Simulation summary

With DFT (PBE), we obtain for indium aluminum nitride (In2AlN3) in P-3m1, #164 (P = 2 GPa) (remark: doubtful) a static dielectric constant κ of 36.2.
Calculations on Ga2AlN3 in P3m1 (+1% biaxial strain in the (0001) plane) with DFT (PBE) yield a hole effective mass mh* harmonically averaged over directions of 0.429 m_e, a strain energy Es of 2.852 meV per atom and a mean in-plane stress (negative in compression) of 4.180 GPa.
Calculations on RuRhCo2 in C2/m (+2% biaxial strain in the (100) plane) with DFT (PBE) yield a maximum first-shell Rh–neighbour separation r_max of 2.683 angstrom and a strain perpendicular to the (100) plane of -0.961 %.
With PBE+D3(BJ), we obtain for ordered In0.5Al0.5Sb in P-4m2, #115 (ε_[100] = +0.5%, uniaxial) a cell volume per atom of 32.3 Å^3/atom.
With HSE06@PBE, we obtain for Ge3N4 in P31c (+2% uniaxial strain along [0001], other dimensions held) a calculated E_gap of 3.24 eV.
Calculations on lithium scandium fluoride (LiScF4) in R-3m, #166 with SevenNet-l3i5 (machine-learned potential) yield a minimum optical phonon frequency ω_min at the Γ point (imaginary modes negative) of -140.1 cm^-1.
Calculations on GeScInSe4 in I-4m2, #119 ((001)-plane biaxial strain: +3%, cell clamped out of plane) with revPBE (remark: doubtful) yield a density of electronic states g(E) within roughly 0.2 eV on either side of the Fermi level of 0.304 states/eV per atom.
With RPBE, we obtain for titanium niobium vanadium nitride (Ti2NbVN4) in R3m, #160 ((10-10) biaxial strain, ε = +3%) a density of electronic states g(E) within roughly 0.2 eV on either side of the Fermi level of 0.562 states/eV per atom.
With PBE+D3(BJ), we obtain for NaSb2NbO6 in P4mm, #99 (P = 4 GPa) an a of 3.814 angstrom, a c lattice constant of 9.472 angstrom, a mass density of 5.487 g/cm^3, a ⟨dNN⟩ of 2.071 angstrom, a maximum first-shell Sb–neighbour separation r_max of 2.243 angstrom and a (V − V0)/V0 of -4.393 %.
Calculations on Y2NP in R-3m, #166 (ε_[1-100] = -0.8%, uniaxial) with DFT-LDA yield a density of electronic states g(E) within roughly 0.2 eV on either side of the Fermi level of 0.142 states/eV per atom.
With PET-OMAD-S (machine-learned potential), we obtain for sphalerite ZnTe a cell volume per atom of 28.0 Å^3/atom. When it is measured, the volume is 28.22 Å³/atom (diffraction).
Calculations on diamond-cubic Ge with DFT-LDA yield a cell volume per atom of 21.9 Å^3/atom. In experiments on Ge (Fd-3m), the volume is 22.63 Å³/atom (diffraction).
Calculations on Mn4Te3Se in Pm-3m (on the lattice of Ca4Te3Se) with DFT (PBEsol) yield a ⟨dNN⟩ of 3.102 angstrom and a mean bond length between the Mn site and its 6 nearest neighbours of 3.102 angstrom.
Calculations on AlPO4 in I-4 (-0.75% biaxial strain in the (001) plane) with GLLB-SC yield an effective mass of electrons of 0.60 m_e.
With rigid-ion Morse (force field), we obtain for magnesium zinc oxide (Mg2ZnO3) in P-6m2, #187 ((0001) biaxial strain, ε = -1%) a cell volume per atom of 11.0 Å^3/atom.
Calculations on NbMoSSe3 in P3m1, #156 (ε_[1-100] = -1%, uniaxial) with PBE+D3(BJ) yield an average transverse strain of 0.207 %.